DFT results

- BaAl4 (I4/mmm), +1.5% uniaxial strain along [001]: DFT (r2SCAN) density of states within about 0.2 eV of the Fermi energy 0.244 states/eV per atom, strain energy 1.512 meV atom⁻¹, applied uniaxial stress (σ > 0 for tension) 1.440 GPa
- ordered W₀.₇₅Mo₀.₂₅S₂ (Imm2): PBE+D3(BJ) atomic volume 17.4 Å³/atom
- L12 FeNi₃ (Pm-3m): DFT (PBE) atomic volume 11.1 Å³/atom [observed: volume 11.14 Å³/atom (diffraction)]
- NaO4I (F-43m): DFT (PBE) atomic volume 23.8 Å³/atom [observed: NaO4I (I41/a): volume 14.18 Å³/atom (diffraction)]
- Pt4GeSi (P-6): DFT (PBEsol) formation energy per atom -0.52 eV/atom
- Mo₂Ta₃N₅ (molybdenum tantalum nitride) (R-3m), under an applied pressure of 20 GPa: r2SCAN+SOC theoretical bandgap energy 0.00 eV
- ordered GaTe₀.₂₅Se₀.₇₅ (P3m1): HSE06@PBE theoretical bandgap energy 1.10 eV
- PbGe (lead germanide) (I-4m2): PBE+SOC density of states within about 0.2 eV of the Fermi energy 0.534 states/eV per atom, average v_F 10.61 10⁵ m/s
- CaSrSn2O6 (P4/mmm): SevenNet-0 (machine-learned potential) incompressibility 143 GPa
- PdNi₃Si₄ (palladium nickel silicide) (Pm): PET-OMat-S (machine-learned potential) wavenumber of the lowest-lying optical phonon at the Brillouin zone centre (negative if imaginary) 124.8 cm⁻¹
- SnO (tin oxide), 2D form: DFT (LDA) VBM depth below vacuum 5.59 eV
- Cs₂Ag₂TiTe₄ (cesium silver titanium telluride) (P4₂/mcm): DFT (r2SCAN) orientationally averaged effective hole mass (harmonic average) 0.408 m_e